Simulation summary

## Ca₂Mg₂P₃ (space group C2/m)
r²SCAN results
calculated bandgap: 0.81 eV

## IrTaO4 (space group I41md)
HSE results
calculated bandgap: 2.51 eV

## K₂TiTeO₆ (space group P3̄1c)
HSE results
calculated bandgap: 3.99 eV

## Al₂CS (space group P3̄m1)
HSE results
calculated bandgap: 3.46 eV

## BiHg₄S₂Cl₅ (space group P2₁)
HSE results
calculated bandgap: 3.26 eV
measured: band gap 2.52 eV (powder, diffuse reflectance)

## zabuyelite (lithium carbonate) (space group C2/c)
HSE results
calculated bandgap: 7.18 eV
measured: optical gap 7.5 eV (roughly, between 7.1 and 7.6 eV by the onset's assumed shape, at 295 K, by reflection electron energy loss spectroscopy)

## Zr₂ZnGa₃ (space group Cm)
r²SCAN results
calculated bandgap: 0.00 eV

## MgTeO₄ (space group P2/c)
DD-r2SCANH with spin-orbit coupling results
calculated bandgap: 5.27 eV